{"compound": "GdScS3", "space_group": "Pnma", "method": "RPBE", "cell length a [Å]": 7.109, "lattice constant b [Å]": 9.688, "lattice parameter c [Å]": 6.519, "experiment": "a = 7.036, b = 9.457, c = 6.383 Å (diffraction, on the paper's own axes)"}
{"compound": "Th3Si2", "space_group": "P4/mbm", "method": "revPBE", "cell length a [Å]": 7.874, "lattice parameter c [Å]": 4.179, "experiment": "a = 7.835, c = 4.154 Å (tetragonal)"}
{"compound": "γ-CuI", "space_group": "F-43m", "method": "B3LYP", "cell length a [Å]": 6.223, "experiment": "a = 6.04 Å (cF8)"}
{"compound": "full-Heusler Fe2MnSi", "method": "vdW-DF3-opt2", "cell length a [Å]": 5.553, "experiment": "a = 5.663 Å (L21, 298 K)"}
{"compound": "rock salt UN", "method": "LDA", "cell length a [Å]": 4.786, "experiment": "a = 4.89 Å"}
{"compound": "MoF5", "space_group": "C2/m", "method": "MS2", "cell length a [Å]": 9.851, "lattice constant b [Å]": 14.401, "lattice parameter c [Å]": 5.606, "angle between the a and c axes [deg]": 91.97, "experiment": "a = 9.472, b = 14.12, c = 5.086 Å (single crystal, 100 K, single-crystal XRD, on the paper's own axes)"}
{"compound": "NiO", "space_group": "Fm-3m", "method": "vdW-DF-cx", "cell length a [Å]": 4.137, "experiment": "a = 4.17 Å (rock salt)"}
{"compound": "rock salt PbS", "method": "PBEsol", "cell length a [Å]": 5.897, "experiment": "a = 5.936 Å (cubic, 299 K)"}